Calculated properties

| compound | space group | case | experiment | functional | remark | mean atomic volume [Å³ per atom] |
|---|---|---|---|---|---|---|
| Pb4Rh2Au2CN | I4/mmm, tetragonal | - | - | WC | - | 20.4 |
| MoRu2Al6 | Fmmm, orthorhombic | biaxially strained by +0.5% in the (001) plane | - | GGA-PBEsol | - | 14.3 |
| N3Cl | Cmc21, orthorhombic | under 4 GPa | - | LDA | - | 12.7 |
| CsLiHgTe2 | I-4m2, tetragonal | - | - | r²SCAN | - | 34.3 |
| AmS2 | P21/m, monoclinic | - | - | MS1 | not the ground state | 20.1 |
| Ag3PS4 | I-42m, tetragonal | biaxially strained by -1% in the (001) plane | unstrained Ag3PS4 (Pmn21): volume 21.32 Å³/atom (diffraction) | HSE | - | 21.9 |
| V4Co5Sb5 | I-4 | +1% biaxial strain in the (100) plane | - | PET-OMat-S (machine-learned potential) | - | 17.3 |
| C16H8F2N2Se2 | P21/c | - | - | rVV10 | - | 11.5 |
| GaBN2 | P-4m2, tetragonal | - | - | r²SCAN | - | 8.4 |
| Mn2Au3 | I4/mmm, tetragonal | - | - | MACE-MPA-0 (machine-learned potential) | - | 17.0 |
| ordered Hg0.75Zn0.25S | Amm2, orthorhombic | - | - | SOGGA11 | - | 26.7 |
| Cu2HgSiS4 | I-42m | - | - | PET-MAD-S 1.6+D3(BJ) (machine-learned potential) | - | 18.9 |
| WCo3 | P-6m2, hexagonal | - | WCo3 (P63/mmc): volume 11.69 Å³/atom (diffraction) | HSE | doubtful: it relaxed to a cell whose proportions differ from the given one's by over 8% | 13.6 |
| Rb3CoH6 | Fm-3m, cubic | - | - | N12 | - | 15.3 |
| LuCoPb | P63/mmc | - | - | PET-OMat-S (machine-learned potential) | - | 20.3 |
| Ga2Te2ClBr | P1 | P1 order | - | r2SCAN+D3(BJ) | - | 32.1 |
| SrSnZr2O6 | R3, rhombohedral | - | - | PET-OMAD-S (machine-learned potential) | - | 15.4 |
| Mo3Se4 | R-3m, rhombohedral | - | Mo3Se4 (R-3): volume 21.06 Å³/atom (diffraction) | rVV10 | not the ground state | 22.0 |
| tetragonal CHN | I4mm | - | - | r2SCAN+D3(BJ) | doubtful: two programs disagree under rVV10 | 12.8 |
| CaAuAs | P-6m2, hexagonal | -2.4% strain applied along the [1-100] axis | - | PBEsol+D3(BJ) | - | 21.1 |
| RbMgAuTe2 | Cmme | - | - | PET-MAD-S 1.6 (machine-learned potential) | - | 34.1 |
| ScNb2O6 | P21 | - | - | PET-OMat-S (machine-learned potential) | - | 12.3 |
| NbZrW2C4 | Imma | Imma order with 46% unlike pairs | - | r²SCAN | - | 11.1 |
| KSmSe2 | R-3m, rhombohedral | +1% strain applied along the [11-20] axis | - | PET-OMat-S (machine-learned potential) | - | 31.0 |
| MgHg7S4Se4 | P3m1 | +1.2% biaxial strain in the (11-20) plane | - | N12 | - | 27.5 |
| SnGe2SiTe8 | P-4 | - | - | GGA-PBEsol | - | 33.3 |
| C3S8 | P-1, triclinic | under 4.5 GPa | C3S8 (P-1) at ambient pressure: volume 20.98 Å³/atom (diffraction) | rVV10 | - | 17.4 |
| WTiMo2S8 | Imm2 | +0.8% uniaxial strain along [001] | - | r2SCAN+D3(BJ) | - | 18.2 |
| PtAuBi2 | P-3m1, trigonal | - | - | WC | - | 24.1 |
| PbCdS2 | P4/mmm, tetragonal | - | - | GGA-PBEsol | - | 22.7 |
| Nb6GaSn | Pm-3, cubic | - | - | SCAN | - | 18.1 |
| MgHg4Zn3S8 | P3m1, trigonal | - | - | r²SCAN | - | 23.1 |